Computed values

cubic C (#227), under +2.25% shear between [001] and [110] / GFN1-xTB (tight binding) / calculated bandgap: 5.72 eV [lab value: unstrained C (diamond, Fd-3m): band gap 5.5 eV (bulk)]
orthorhombic Pt3Pd3Hf2 (#69) / MS-PBEl / E_f: -1.07 eV per atom
tetragonal GaAgTe2 (#122), under +1.2% shear between [100] and [001] / DFT-PBEsol / calculated bandgap: 0.26 eV [lab value: unstrained GaAgTe2 (chalcopyrite, I-42d): band gap 1.32 eV (298 K, direct)]
trigonal Al2SrC2 (#164), ε_biax = -1% in the (0001) plane / DFT-r2SCAN / cell length a: 3.483 Å / unit cell dimension c: 6.610 Å / density: 3.959 g/cc / average distance from each atom to its closest neighbor: 2.219 Å / minimum distance from C to its nearest neighbors: 2.066 Å / maximum first-shell C–neighbour separation r_max: 2.150 Å
Cs2SiClBr5 (I4mm) / DFT-r2SCAN / calculated lowest direct band-gap energy E_dir: 2.282 eV
LiNbRhTl (F-43m) / DFT-r2SCAN / E_f: -0.22 eV per atom
cubic BaF2 (#225), initial structure: C2/m / DFT-PBEsol / volume per atom: 19.3 Å³/atom [lab value: volume 19.86 Å³/atom (diffraction)]
orthorhombic MoHf3C4 (#47) / DFT-PBEsol / electronic DOS in a window of about ±0.2 eV centered on the Fermi energy: 0.368 states/eV per atom / isotropic shear modulus μ (Hill approximation): 199.8 GPa / aggregate Young's modulus Y (VRH): 482.3 GPa / Poisson's ratio νH in the Hill approximation: 0.207 / longitudinal acoustic velocity (polycrystalline average): 6.672 km s⁻¹ / speed of sound (shear waves, polycrystal): 4.056 km s⁻¹